| crystal | symmetry | case | experimental value | method | cell volume per atom [Å3/atom] |
|---|---|---|---|---|---|
| Co$_2$NiBe$_2$B | Cmcm, No. 63 | - | - | r²SCAN | 8 |
| YbCu2P2 | I4/mmm | - | - | r²SCAN | 15 |
| AlAsO4 | I41md | - | AlAsO4 (P3121): volume = 13.66 Å³/atom (diffraction) | r²SCAN | 9 |
| Cs$_2$AgNbTe$_4$ | Fddd, No. 70 | - | - | r2SCAN+rVV10 | 40 |
| PrTbO$_2$Te | P4/mmm, No. 123 | - | - | r²SCAN | 21 |
| BaAgO2 | P42/mmc | no spin | - | r²SCAN | 17 |
| orthorhombic cadmium diphosphide | - | - | volume = 23.07 Å³/atom (diffraction) | r2SCAN+rVV10 | 23 |
| Tl$_2$MgBr$_4$ | I4/mmm, No. 139 | - | - | r2SCAN+rVV10 | 32 |
| RaPdH$_2$ | P4/mbm, No. 127 | - | - | r2SCAN+rVV10 | 17 |
| Cs$_3$Tl$_5$ | C2/c, No. 15 | - | - | r²SCAN | 45 |
| RbNaMg$_2$F$_6$ | R3, No. 146 | - | - | r²SCAN | 13 |
| barium oxide | P6$_3$/mmc, No. 194 | - | - | r²SCAN | 21 |